Simulation summary

## CuFeGe2O6 in C222, No. 21
PBE+U results
formation energy per atom: -1.67 eV per atom

## Ba3Si6N2O12 in P-3, No. 147, +1% [1-100] uniaxial strain
r2SCAN results
atomic volume: 13.9 Å³/atom

## Mg2TiGeO6 in R3, No. 146, biaxially strained by +3.6% in the (0001) plane, cell otherwise fixed
PBEsol results
electron band mass: 1.20 m_0

## anti-Ruddlesden-Popper Ca4P2O
PBEsol results
C33: 129.7 GPa
C44: 41.15 GPa
Poisson's ratio (Voigt–Reuss–Hill average): 0.214
longitudinal sound speed in the polycrystalline material: 6.936 km/s
transverse elastic wave velocity in the polycrystal: 4.182 km/s
Debye temperature derived from elastic moduli: 498.3 K

## WMoSe4 in P-6m2
GW (G₀W₀@PBE) results
calculated energy band gap: 1.20 eV
experiment: Mo0.5W0.5Se2 (monolayer, P63/mmc): optical gap 1.57 eV (monolayer, 300 K, photoluminescence)

## indium monotelluride (InTe) in P-6m2, No. 187, (0001) in-plane biaxial strain of +1.5%
PET-OMat-S+D3(BJ) (machine-learned potential) results
atomic volume: 35.9 Å³/atom
experiment: unstrained InTe (Fm-3m): volume 29.22 Å³/atom (diffraction)

## HfZrN2 in P4/mmm, No. 123, (001) in-plane biaxial strain of -0.8%
PET-MAD-S 1.6 (machine-learned potential) results
lowest zone-center optical phonon frequency (negative if imaginary): 145.3 cm⁻¹

## NbTi2Se6 in C2/m, No. 12
PBE+D3(BJ) results
mean Ti-site bond distance (CN = 6): 2.546 Å